DFT results

HISS gives Zr6Ge2N (P-31m) (+1% biaxial strain in the (11-20) plane) a calculated band-gap energy of 0.00 eV.
Measurements on FePt (P4/mmm) find an ordered moment of 2.8 μB (for Fe, by neutron diffraction, on a bulk sample). HSE03 gives L10 FePt (P4/mmm) (at 4 GPa) a density of states within about 0.2 eV of the Fermi energy of 0.392 states/eV per atom, a spin polarisation of the electronic states near the Fermi level of -45.96 % and a largest local magnetic moment (spin contribution) of 3.347 Bohr magnetons.
rSCAN gives dizirconium carbide (Zr2C) (P-3m1) a density of states within about 0.2 eV of the Fermi energy of 0.615 states/eV per atom and an average Fermi velocity of 3.220 10⁵ m/s.
PBEsol gives Ti2GaN (P63/mmc) (+0.8% strain applied along the [1-100] axis) a mean atomic volume of 12.7 A^3/atom.
LDA gives NbMnCoPt (Pmmm) an E_MCA (positive: easy axis, negative: easy plane) of -0.123 meV per atom, a MAE density (easy axis if positive) of -1.535 MJ/m³, a M_orb for the most magnetic atomic species of 0.028 Bohr magnetons, a Voigt-Reuss-Hill Poisson ratio ν_VRH of 0.264, a polycrystalline P-wave velocity of 5.976 km s⁻¹ and a polycrystalline shear wave velocity of 3.386 km s⁻¹.
PBEsol gives AgPt (P4/mmm) a mean atomic volume of 15.7 A^3/atom.
PBEsol gives TaMoIr2Co4 (Cmmm) a mean atomic volume of 12.4 A^3/atom.
PBEsol gives In5AlP2As4 (P4mm) a mean atomic volume of 21.2 A^3/atom.
Experiment gives WS2 (R3m) at ambient pressure a volume of 17.74 Å³/atom (diffraction). rVV10 gives tungsten disulfide (WS2) (P-6m2) (at a pressure of 1.5 GPa) a mean atomic volume of 19.5 A^3/atom.
rVV10 gives CO2-III (Cmce) (at 4 GPa) a mh* (harmonic average over directions) of 2.188 m₀.
MACE-MPA-0 (machine-learned potential) gives CoCuInSb (P2/m) (uniaxially strained by +1.6% along [010], zero transverse strain) an energy relative to the unstrained structure of 1.869 meV per atom and a tension-positive uniaxial stress of 2.031 GPa.
MACE-MPA-0 (machine-learned potential) predicts that La3NiAl3Ge2 (P-62m) has a C44 of 66.33 GPa, a Voigt-Reuss-Hill Poisson ratio ν_VRH of 0.285, a polycrystalline P-wave velocity of 4.391 km s⁻¹, a polycrystalline shear wave velocity of 2.408 km s⁻¹ and a Debye temperature from elastic constants of 284.6 K.